Simulation summary

Crystal  Symmetry  System  Functional  Remark  Result  experimental value
TiIr  Cmmm, #65  -  DFT-r2SCAN  -  cell volume per atom 15 Å3/atom  TiIr (P4/mmm): volume 15.21 Å³/atom (diffraction)
Tl₂ZnGeS₄  I-42m, #121  fixed Tl₂CdGeS₄ cell  TPSSh  -  calculated E_g 1.5 eV  -
YHfB₄  P6/mmm, #191  -  DFT-r2SCAN  -  basal-plane resistivity due to electron-phonon scattering at room temperature 7.432 μΩ·cm; electron-phonon coupling constant λ 0.275; electron mean free path at room temperature 16.73 nm  -
RuPdAs  F-43m, #216  -  DFT-PBEsol  -  DOS within ~0.2 eV of E_F 0.453 states/eV per atom; average v_F 6.330 10⁵ m/s; G_H 76.20 GPa; Young's modulus (Voigt–Reuss–Hill average) 203.0 GPa; second-order elastic constant C11 346.2 GPa; second-order elastic constant C12 129.5 GPa  -
Al₄SeS₃Cl₄  P3m1, #156  -  rSCAN  doubtful  average electron effective mass 0.45 mₑ  -
MgZn3O4  Amm2  -  DFT-r2SCAN  -  E_form -1.9 eV per atom  -
Ca₂CuO₃ (dicalcium cuprate)  Immm, #71  uniaxial strain ε = +1.5% along [001]  PET-MAD-S 1.6 (machine-learned potential)  without LO-TO splitting  highest phonon wavenumber at q = 0 (without LO–TO splitting) 673 1/cm  unstrained Ca2CuO3 (Immm): highest zone-centre phonon 670 cm⁻¹ (powder, FTIR transmission)
MgCu₂Ga  P4/mmm, #123  [100], [001] shear strain component = +1.2%  DFT-PBEsol  -  lowest zone-center optical phonon frequency (negative if imaginary) 86.18 1/cm  -